MgSc$_{2}$Ir intermetallic (space group P4/mmm), +1% equibiaxial strain in (110), other strain components zero | OFR2 | near-Fermi-level density of states (DOS, window half-width ≈ 0.2 eV) 0.585 states/eV per atom | mean Fermi speed 3.980 10⁵ m/s | strain energy per atom 1.809 meV per atom | direction-averaged in-plane stress σ$_{ip}$ (positive for tension) 1.594 GPa
FeTeBr (space group R3m) | LDA (remark: not the ground state) | net spin moment 0.77 μ_B/atom
Co$_{4}$PdPt$_{3}$ intermetallic (space group Cm) | PBEsol | calculated E$_{g}$ 0.00 eV
Sn$_{2}$CdO$_{2}$I$_{2}$ (space group C2/m) | rev-vdW-DF2 | reciprocal of the direction-averaged inverse hole effective mass 0.876 m0
Ru$_{4}$CoPtAl$_{6}$ intermetallic (space group P4/mmm), biaxially strained by -1% in the (001) plane | r2SCAN | lattice strain Δd/d$_{0}$ of the (001) planes 0.828 %
MgCu$_{2}$Ga intermetallic (space group I$\bar{4}$m2) | MACE-MPA-0 (machine-learned potential) | ΔH$_{f}$ -0.11 eV atom⁻¹
tetragonal TiCaO$_{3}$ perovskite, +0.75% axial strain in the [110] direction | evGW0@r2SCAN | calculated minimum direct energy gap 4.414 eV [lab value: unstrained TiCaO3 (orthorhombic perovskite, Pnma): smallest direct gap = 3.5 eV (Gamma-Gamma, approximate)]
LiAgCrO4 (space group I-4), +3.6% uniaxial strain along [001], other dimensions held | evGW@r2SCAN | calculated minimum direct energy gap 5.863 eV | median optical transition energy 9.877 eV
In2Sb7 (space group P-31m) | HSE06 (remark: doubtful) | near-Fermi-level density of states (DOS, window half-width ≈ 0.2 eV) 0.300 states/eV per atom
In$_{2}$STe$_{2}$ (space group R$\bar{3}$m) | vdW-DF2 | near-Fermi-level density of states (DOS, window half-width ≈ 0.2 eV) 0.461 states/eV per atom
zinc hafnium sulfide ZnHfS$_{3}$ (space group R$\bar{3}$), under 6 GPa | r2SCAN | lattice parameter along the a axis 6.215 angstrom | lattice parameter c 16.77 angstrom | mass per unit volume 6.039 g/cm^3 | mean nearest-neighbour distance 2.383 angstrom | mean S-site bond distance (CN = 4) 2.496 angstrom
barium bismuth arsenide Ba$_{3}$BiAs$_{4}$ (space group Immm), +2.25% axial strain in the [001] direction | PBEsol (remark: doubtful) | near-Fermi-level density of states (DOS, window half-width ≈ 0.2 eV) 0.350 states/eV per atom
Zr$_{3}$TiSSe$_{7}$ (space group P3m1), +3.6% equibiaxial strain in (0001), other strain components zero | HSE06+D3 | calculated E$_{g}$ 0.95 eV
tantalum vanadium tungsten nitride Ta$_{2}$VWN$_{4}$ (space group P3m1), biaxially strained by -2.4% in the (0001) plane | WC | near-Fermi-level density of states (DOS, window half-width ≈ 0.2 eV) 0.237 states/eV per atom
MoAu5 (space group P2/m) | LDA | net spin moment 0.00 μ_B/atom
IrAl intermetallic (space group P2$_{1}$3) | rev-vdW-DF2 (remark: doubtful: it includes the strain energy of another functional's geometry) | ΔH$_{f}$ -0.73 eV atom⁻¹ [lab value: IrAl (Pm-3m): formation enthalpy = -185.5 kJ/mol (powder, direct synthesis calorimetry)]